Q: What does DFT-r2SCAN give for BaTi2PdAs4 [P-1]?
A: The density is 6.15 g/cm³, the energy above competing phases is 60 meV/atom, the cohesive energy is 4.30 eV/atom and the states at Fermi level is 0.54 per eV per atom.

Task: estimate the DFT-HSE06 result for CaMn₃O₄ [I-42m, no. 121].
Answer: calculated least direct gap 2.34 eV

Q: What does r²SCAN+rVV10 give for Be(NO₃)F [I2₁2₁2₁, no. 24]?
A: The density is 1.64 g/cm³, the energy above competing phases is 14 meV/atom and the cohesive energy is 4.52 eV/atom.

Task: estimate the r²SCAN+U result for CoMnF₆ [P-1, no. 2].
Answer: shear modulus 35 GPa and Young's modulus 80 GPa

Task: estimate the DFT-r2SCAN result for AlMoSiO5 [Pmc21].
Answer: shear modulus 64 GPa and Young's modulus 168 GPa

Q: What does r²SCAN+rVV10 give for Zn2OSe [I-42d]?
A: The density is 5.78 g/cm³, the energy above competing phases is 96 meV/atom and the cohesive energy is 3.38 eV/atom.

Q: What does r²SCAN+rVV10 give for BiAl₃O₆ [C2/c, no. 15]?
A: The density is 5.78 g/cm³, the energy above competing phases is 70 meV/atom and the cohesive energy is 5.90 eV/atom.

Q: What does r²SCAN+rVV10 give for HfInBiSe [Cmm2]?
A: The net magnetic moment is 0.00 μB per atom.

Task: estimate the DFT-r2SCAN result for the (1 1 1) Ti₄Cr₂InSn surface [P-4m2, no. 115].
Answer: surface energy 1.84 J/m²

Task: estimate the DFT-r2SCAN result for Co₂Hf₂NbN₅ [P2₁/m, no. 11].
Answer: formation energy -1.05 eV per atom

Q: What does DFT-r2SCAN give for ScHfPt₆ [R-3m, no. 166]?
A: The net magnetic moment is 0.00 μB per atom.

Q: What does DFT-r2SCAN give for NiAs-type CuSn?
A: The bulk modulus is 90 GPa.

Q: What does DFT-r2SCAN give for MnSn₃ [P-1, no. 2]?
A: The formation energy is 0.10 eV per atom.

Task: estimate the DFT-r2SCAN result for the (210) surface of VMn [Pm-3m].
Answer: surface energy 2.42 J/m²

Task: estimate the DFT-r2SCAN result for BaMn3RuF11 [P63].
Answer: bulk modulus 63 GPa

Task: estimate the DFT-r2SCAN result for CaGaSb₂ [Cm, no. 8].
Answer: formation energy -0.61 eV per atom

Q: What does r²SCAN+U+rVV10 give for TiCO₃ [R-3c, no. 167]?
A: The largest atomic moment is 1.42 μB, the magnetisation is 0.00 T and the lead of parallel spins over the best other order is -6 meV per magnetic atom.

Task: estimate the DFT-r2SCAN result for yttrium carbodiimide [R-3c, no. 167].
Answer: bulk modulus 80 GPa

Q: What does DFT-r2SCAN give for NiPd₃Cu₂ [P-3m1, no. 164] (remark: the magnetic order is undecided)?
A: The net magnetic moment is 0.26 μB per atom.

Q: What does DFT-r2SCAN give for Gd2GeO5 [P21/c] (remark: the magnetic order is undecided)?
A: The largest atomic moment is 6.86 μB, the magnetisation is 0.00 T and the lead of parallel spins over the best other order is -2 meV per magnetic atom.

Experimentally, Bi2Te2S (tetradymite, R-3m) has a density of 7.3 g/cm³ (natural mineral).
Q: What does r²SCAN+rVV10 give for tetradymite (Bi2Te2S) [R-3m] (no spin)?
A: The density is 7.34 g/cm³ and the cohesive energy is 2.98 eV/atom.

Task: estimate the DFT-r2SCAN result for Ga₂HfTaN₅ [Pm, no. 6].
Answer: density 9.05 g/cm³, energy above competing phases 91 meV/atom and cohesive energy 5.94 eV/atom

Q: What does DFT-r2SCAN give for La₃V₄O₁₂ [P4₂/mmc, no. 131]?
A: The density is 5.96 g/cm³, the energy above competing phases is 30 meV/atom, the cohesive energy is 6.57 eV/atom and the states at Fermi level is 0.06 per eV per atom.

Q: What does DFT-r2SCAN give for FePdAu2 [P4/mmm]?
A: The shear modulus is 39 GPa and the Young's modulus is 109 GPa.

Q: What does DFT-PBEsol give for the (11-22) surface of ZrTiVMn3 [P63mc] (no spin)?
A: The surface energy is 2.89 J/m².

Task: estimate the r²SCAN+rVV10 result for Sc₃Si₄Bi₃ [Pmmn, no. 59].
Answer: formation energy -0.39 eV per atom

Q: What does r²SCAN+rVV10 give for Y₂MgTe₄ [P-1, no. 2] (non-spin-polarized)?
A: The volume is 32.4 Å³ per atom.

Q: What does DFT-r2SCAN give for FeCo₃Ni₃B₃ [P6₃mc, no. 186]?
A: The net magnetic moment is 0.62 μB per atom.

Q: What does r²SCAN+rVV10 give for CuAu₃Te₄ [P-43m, no. 215]?
A: The volume is 28.0 Å³ per atom.

Experiment gives LaBi (Fm-3m) a bulk modulus of 52 GPa (rock salt (B1), powder, high-pressure synchrotron XRD).
Task: estimate the DFT-r2SCAN result for rock salt lanthanum bismuthide.
Answer: bulk modulus 51 GPa

Task: estimate the G₀W₀@r²SCAN result for Cs₄HgP₂ [R-3m, no. 166] (start: r²SCAN).
Answer: least direct gap by G0W0 from r2SCAN 2.05 eV and excess of the least direct gap over the band gap by G0W0 from r2SCAN 0.31 eV

Task: estimate the DFT-HSE06 result for wulfenite (lead molybdate) [I4₁/a, no. 88].
Answer: calculated band gap 3.74 eV